Simulation summary

Calculations on Ca2MgPbGe2 (I-4) with MACE-MPA-0 (machine-learned potential) yield a formation energy of -0.29 eV per atom.
Calculations on rock-salt PbSe ((001) plane strained biaxially by -0.8%) with r2SCAN meta-GGA yield a volume of 29.1 Å³ per atom. Experiment gives unstrained PbSe (Fm-3m) a volume of 28.45 Å³/atom (120 K, diffraction).
Calculations on MnCdTe₂ (P3m1, #156) with PET-OMat-S (machine-learned potential) (remark: not the ground state) yield a lowest optical phonon at the zone centre (negative if imaginary) of 31.62 cm⁻¹.
With GGA-PBE, we obtain for TiHfCN (P4/mmm) (-1.6% uniaxial strain along [001]) a density of states within about 0.2 eV of the Fermi level of 0.304 states/eV per atom, a mean Fermi velocity of 6.468 10⁵ m/s, an energy relative to the unstrained cell of 5.246 meV/atom and a uniaxial stress, positive in tension of -9.630 GPa.
Calculations on InAg₂Sc (Fm3̄m, #225) with PET-MAD-S 1.6 (machine-learned potential) yield a formation energy of -0.33 eV per atom.
Calculations on Hg₆Se₅Te (P3m1, #156) (in the unit cell of Cd₆Se₅Te) with revPBE yield a theoretical band gap of 0.00 eV.
With DFT-LDA, we obtain for Na₆GeS (P6̄m2, #187) (pressurized to 4 GPa) a density of states within about 0.2 eV of the Fermi level of 0.257 states/eV per atom.
With PET-OMAD-S (machine-learned potential), we obtain for Ga₂PAs (P3m1, #156) ((0001) plane strained biaxially by -3%) an energy relative to the unstrained cell of 21.62 meV/atom and a mean in-plane stress, positive in tension of -5.606 GPa.
Calculations on PbHgSe₂ (P4mm, #99) (pressurized to 2 GPa) with vdW-DF-cx yield a theoretical band gap of 0.00 eV.
Calculations on SnC4Si (P3m1) with MACE-MPA-0 (machine-learned potential) yield a formation energy of 0.83 eV per atom.
Calculations on Ti₅C₂N₃ (R3̄m, #166) with GGA-PBE yield a formation energy of -1.43 eV per atom.
With GGA-PBEsol, we obtain for ZrAlFe4 (Pmma) (no spin) a density of states within about 0.4 eV of the Fermi level of 1.571 states/eV per atom and an energy relative to the ferromagnetic start of 132.3 meV per Fe atom.
Calculations on Ni₄N (P4̄3m, #215) with LAK yield a density of states within about 0.2 eV of the Fermi level of 0.828 states/eV per atom.
Calculations on CoPtSi₄ (R3̄m, #166) with PET-OMat-S (machine-learned potential) yield an elastic constant C44 of 47.01 GPa, a Poisson's ratio (Hill average) of 0.367, a longitudinal speed of sound in a polycrystal of 5.686 km/s, a transverse speed of sound in a polycrystal of 2.603 km/s and an elastic Debye temperature of 358.4 K.
With r2SCAN meta-GGA, we obtain for CdHgTe2 (P4/mmm) (+1.5% uniaxial strain along [001], other dimensions held) a density of states within about 0.2 eV of the Fermi level of 0.425 states/eV per atom.
Calculations on demicheleite-(Br) (BiSBr) (Pnma) (+2.25% uniaxial strain along [010], other dimensions held) with r2SCAN+D3(BJ) yield a theoretical smallest direct gap of 2.294 eV. When BiSBr (Pnma) is measured, the smallest direct gap is 2.25 eV (nanostructure, optical absorption).
With CHGNet 0.3.0 (machine-learned potential), we obtain for ZnMgSe₂ (R3m, #160) (pressurized to 4.5 GPa) a volume of 23.3 Å³ per atom.
Calculations on Ti₃HfSi₄ (Pm, #6) ((001) plane strained biaxially by -1.5%) with DFT-LDA yield a volume of 14.6 Å³ per atom.
Calculations on MnV₂Lu₃Ge₆ (Cmmm, #65) with GGA-PBE yield a lattice constant a of 5.448 Å, a lattice constant b of 18.70 Å and a lattice constant c of 8.282 Å.
With GGA-PBEsol, we obtain for a nanosheet of WS₂ (in-plane uniaxial ε = +0.5%, ⊥ shortest lattice translation) an electron affinity of 3.80 eV.
With GGA-PBE, we obtain for HfAl₂BaO₆ (P4/mmm, #123) a bulk modulus of 185 GPa.
Calculations on LuIn3 (Pm-3m) with r2SCAN+SOC yield a density of states within about 0.2 eV of the Fermi level of 0.414 states/eV per atom, a shear modulus (Hill average) of 27.41 GPa, a Young's modulus (Hill average) of 71.75 GPa, an elastic constant C11 of 98.92 GPa, an elastic constant C12 of 44.27 GPa and an elastic constant C44 of 27.47 GPa.
Calculations on MoZr₃Hf₂N₆ (Cm, #8) ((100) plane strained biaxially by -1.5%) with GGA-PBE yield a longest distance from Hf to its first shell of neighbours of 2.327 Å and a strain normal to the (100) plane of 1.257 %.
Calculations on Sb3B5N8 (P3m1) with PBE+D3(BJ) yield a density of states within about 0.4 eV of the Fermi level of 0.101 states/eV per atom.
With DFT-LDA, we obtain for CdCaSi₂O₆ (C2/c, #15) a lowest optical phonon at the zone centre (negative if imaginary) of 74.42 cm⁻¹, a mean electronic relative permittivity of 3.290 and a long-wavelength refractive index (mean over directions) of 1.814.
With GW (G0W0@PBE), we obtain for Tl2TeCl6 (Fm-3m) a theoretical smallest direct gap of 3.646 eV.
Calculations on 10H-SiC (P3m1) (+3.6% uniaxial strain along [1-100], other dimensions held) with HSE06@PBE yield a theoretical band gap of 2.73 eV. In the lab, unstrained SiC (4H, P63mc) shows a band gap of 3.27 eV.
Calculations on NbGa₂SbO₈ (Cm, #8) (in the unit cell of Al₂NbSbO₈) with r2SCAN meta-GGA yield a mean distance to the nearest neighbour of 1.864 Å and a mean distance from the Ga site to its 6 nearest neighbours of 1.956 Å.
With DFT-LDA, we obtain for beta-GaS ((0001) plane strained biaxially by +1.5%) (remark: without LO-TO splitting) a highest zone-center phonon frequency of 359 cm⁻¹. In experiments on unstrained GaS (β, P63/mmc), the highest zone-centre phonon is 360.6 cm⁻¹ (single crystal, 298 K, A1g, highest Raman-active mode, Raman scattering).
Calculations on W₂NbCN₂ (P3m1, #156) with PET-OMat-S (machine-learned potential) yield a bulk modulus of 340 GPa.
With GGA-PBE, we obtain for LaYAl2O6 (R32) (+0.75% biaxial strain in the (10-10) plane) (remark: doubtful: the cells may differ in a second way, such as a distortion that only some of them made, so their differences needn't come from the stated change) a mean distance to the nearest neighbour of 2.004 Å, a shortest distance from La to its first shell of neighbours of 2.401 Å, a longest distance from La to its first shell of neighbours of 2.479 Å and a strain normal to the (10-10) plane of -0.526 %.
With PET-OMat-S+D3(BJ) (machine-learned potential), we obtain for InGa3N4 (Amm2) (-0.5% biaxial strain in the (010) plane) an energy relative to the unstrained cell of 0.612 meV/atom and a mean in-plane stress, positive in tension of -1.613 GPa.